First-principles data

HSE06 gives the (0001) facet of Ni₃Sn₄ (R3̄m) (8.7 Å film) a computed band gap of 0.00 eV. In experiments on bulk Ni3Sn4 (C2/m), the band gap is 0 eV (metallic, no gap).
HSE06 predicts that CaNi₂Ga₂ (I4/mmm) has a computed band gap of 0.00 eV.
MS1 predicts that the (110) facet of CaMoO₄ (I4₁/amd) (7.8 Å film) has a computed band gap of 4.14 eV. Measurements on bulk CaMoO4 (tetragonal scheelite, I41/a) find a band gap of 3.79 eV (powder, UV-vis diffuse reflectance).
TASK gives YSc₅Ga₆O₁₈ (P3) a computed band gap of 4.82 eV.
MS-PBEl predicts that the (001) facet of LaPtAl (Pnma) (11.7 Å film) has a computed band gap of 0.00 eV.
GW (G0W0 from PBE) gives B3 MgTe a computed band gap of 3.64 eV. Experiment gives it a band gap of 3.5 eV (quoted in the Experimental column of Table 1).
HSE12 gives the (112̄0) facet of Ga₃N₂P (P3m1) (8.5 Å film) a computed band gap of 1.55 eV.
HSE06 gives the (11-20) surface of In5NP4 (R3m) (4.0 Å film) a computed band gap of 2.50 eV.